Th₄Mn₂Ni₈Be₃Si₃As₄N₄ (space group No. 139); DFT-r2SCAN; bulk elastic modulus 108 GPa
YCuS₂ (space group No. 156); DFT-r2SCAN; bulk elastic modulus 80 GPa
NaTcO(AsO₄) (space group No. 15); DFT-r2SCAN; bulk elastic modulus 98 GPa
V₈Mn₁₂C₅ (space group No. 47); DFT-r2SCAN; bulk elastic modulus 123 GPa
Mo₃NH₂ (space group No. 187); DFT-r2SCAN; bulk elastic modulus 313 GPa
Zr₃B₂ (space group No. 127); DFT-r2SCAN; bulk elastic modulus 142 GPa
Hf₃V₇MnAl (space group No. 156); DFT-r2SCAN; bulk elastic modulus 98 GPa
FeGaO₃ (gallium ferrite) (space group No. 12); r2SCAN+U; bulk elastic modulus 172 GPa [observed: FeGaO3 (R3c): bulk modulus 223 GPa (powder, synchrotron X-ray diffraction in a diamond anvil cell)]
SrCr2ReO6 (space group R-3); r2SCAN+U; bulk elastic modulus 106 GPa
CrNb₁₂O₁₀ (space group No. 123); DFT-r2SCAN; bulk elastic modulus 233 GPa
MgSnAsP (space group I212121); r2SCAN+rVV10; bulk elastic modulus 59 GPa
Li3MnAl3O7 (space group R-3m); r2SCAN+U; bulk elastic modulus 146 GPa
Li₄Ni₃Sn₃Nb₂O₁₆ (space group No. 8); r2SCAN+U; bulk elastic modulus 135 GPa
Cs₁₂Ba₆MnMo₁₁O₄₈ (space group No. 1); r2SCAN+U; bulk elastic modulus 33 GPa
LiCo3C (space group Pm-3m); DFT-r2SCAN; bulk elastic modulus 158 GPa
AcMnN₂ (space group No. 122); DFT-r2SCAN; bulk elastic modulus 128 GPa
V₃Mn₂C₂ (space group No. 139); DFT-r2SCAN; bulk elastic modulus 172 GPa
Bi₂CoMnO₆ (space group No. 146); r2SCAN+U; bulk elastic modulus 121 GPa
half-Heusler TiRhSb; DFT-r2SCAN; bulk elastic modulus 155 GPa
TiC₆ (space group No. 166); DFT-r2SCAN; bulk elastic modulus 234 GPa
La₆FeRu (space group No. 11); DFT-r2SCAN; bulk elastic modulus 34 GPa
manganese metasilicate clinopyroxene; r2SCAN+U; bulk elastic modulus 83 GPa [observed: bulk modulus 102 GPa (clinopyroxene P21/c)]
Sr₂SnGe (space group No. 38); r2SCAN+rVV10; bulk elastic modulus 41 GPa
KCaGd₃Y₂O₅Cl₆ (space group No. 157); DFT-r2SCAN; bulk elastic modulus 28 GPa
VRu₃Si₂ (space group No. 129); DFT-r2SCAN; bulk elastic modulus 272 GPa
ScBe3AlC3 (space group R3m); DFT-r2SCAN; bulk elastic modulus 187 GPa
ThFe₂B₂ (space group No. 65); DFT-r2SCAN; bulk elastic modulus 136 GPa
Ti₃Mn₂H₂ (space group No. 139); DFT-r2SCAN; bulk elastic modulus 73 GPa
CuCd₂O₃ (space group No. 71); r2SCAN+U; bulk elastic modulus 147 GPa
ZnSnSb₂ (zinc tin antimonide) (space group No. 216); r2SCAN+rVV10; bulk elastic modulus 48 GPa [observed: ZnSnSb2 (I-42d): bulk modulus 52.6 GPa (polycrystal, from pulse-echo speeds of sound extrapolated to zero porosity)]
Mn2Ni3Ga (space group Cmmm); DFT-r2SCAN; bulk elastic modulus 160 GPa
AcThPO2 (space group P3m1); DFT-r2SCAN; bulk elastic modulus 117 GPa